First-principles data

DFT (PBEsol) gives BiIn$_{4}$ (P$\bar{3}$m1) an atomic volume of 26.9 Å³/atom.

MACE-MPA-0 (machine-learned potential) predicts that ordered Rb$_{0.75}$K$_{0.25}$I (Cmmm) ((001)-plane biaxial strain: -3%) has an atomic volume of 48.7 Å³/atom.

vdW-DF2 predicts that ZrTaSnSe6 (P3m1) has an atomic volume of 27.9 Å³/atom.

r2SCAN meta-GGA predicts that ordered Ta$_{2.5}$Nb$_{0.5}$C$_{2}$ (P4/m) has an atomic volume of 12.0 Å³/atom.

DFT (PBEsol) gives B8 BaO an atomic volume of 19.9 Å³/atom.

PET-OMat-S (machine-learned potential) gives Be$_{2}$Ge$_{2}$PBi$_{2}$As (P1) an atomic volume of 23.5 Å³/atom.

MACE-MPA-0 (machine-learned potential) predicts that MgHfB$_{4}$ (P6/mmm) ((1,1) superlattice) has an atomic volume of 9.7 Å³/atom.

GFN1-xTB (tight binding) predicts that anatase TiO$_{2}$ (I4$_{1}$/amd) ((001)-plane biaxial strain: +0.8%) has an atomic volume of 10.2 Å³/atom. When unstrained TiO2 (I41/amd) is measured, the volume is 12.01 Å³/atom (diffraction).

r2SCAN meta-GGA predicts that Al$_{2}$GaSc$_{2}$N$_{5}$ (R3m) has an atomic volume of 9.7 Å³/atom.

mBEEF predicts that Ir$_{5}$V (Cmmm) has an atomic volume of 13.4 Å³/atom.

vdW-DF3-opt2 gives IrRh$_{2}$V (Ama2) an atomic volume of 13.6 Å³/atom.

r2SCAN+D3(BJ)+SOC gives AlBAs$_{2}$ (Pmn2$_{1}$) an atomic volume of 17.7 Å³/atom.

r2SCAN+D4 predicts that AgLuSSe (R$\bar{3}$m) has an atomic volume of 22.2 Å³/atom.

SevenNet-l3i5 (machine-learned potential) gives Ti$_{4}$C$_{3}$N (Pm$\bar{3}$m) an atomic volume of 10.1 Å³/atom.

HSE06 hybrid DFT gives Cd$_{2}$Au$_{2}$La (I4/mmm) an atomic volume of 23.7 Å³/atom.

r2SCAN+D3(BJ) gives Ca2VAsO7 (Cm) an atomic volume of 14.4 Å³/atom.